| Compound | Symmetry | System | Theory | Remark | ω<sub>max</sub>(Γ) [cm⁻¹] | measured |
|---|---|---|---|---|---|---|
| tetragonal TaF<sub>4</sub> (tantalum tetrafluoride) | I4/mmm | - | rVV10 | without LO-TO splitting | 582 | - |
| Ag2Al2Se3Te | C2 | -3% biaxial strain in the (001) plane, other dimensions held | DFT (PBEsol) | without LO-TO splitting | 380 | - |
| tetragonal GaN (gallium nitride) | P4<sub>2</sub>/mnm | - | DFT (r2SCAN) | without LO-TO splitting | 752 | GaN (F-43m): highest zone-centre phonon = 552 cm⁻¹ |
| rhombohedral Pb<sub>4</sub>SnS<sub>4</sub>Se | R-3m | +1% (0001) biaxial strain | DFT (r2SCAN) | without LO-TO splitting | 228 | - |
| rhombohedral InScO<sub>2</sub> | R-3m | - | hybrid DFT (HSE06) | without LO-TO splitting | 608 | - |
| monoclinic Na<sub>2</sub>Cd<sub>2</sub>SSe<sub>2</sub> | C2/m | - | DFT (PBEsol) | without LO-TO splitting | 321 | - |
| orthorhombic BaYPd<sub>2</sub>Al<sub>4</sub> | Amm2 | - | DFT (PBEsol) | without LO-TO splitting | 332 | - |
| rhombohedral ZnCd<sub>3</sub>STe<sub>3</sub> | R3m | - | PET-OMat-S (machine-learned potential) | without LO-TO splitting | 254 | - |
| VGaF6 | R-3 | +2.25% biaxial strain in the (0001) plane, other dimensions held | DFT (PBEsol) | without LO-TO splitting | 629 | - |
| Ga2PN | P4/mmm | +1.2% biaxial strain in the (001) plane | hybrid DFT (HSE06) | without LO-TO splitting | 401 | - |
| tetragonal Pt<sub>2</sub>CoAl | P4/mmm | - | DFT (r2SCAN) | without LO-TO splitting | 261 | - |
| monoclinic RhBr<sub>3</sub> (rhodium(III) bromide) | C2/m | - | PET-MAD-S 1.6+D3(BJ) (machine-learned potential) | without LO-TO splitting | 246 | - |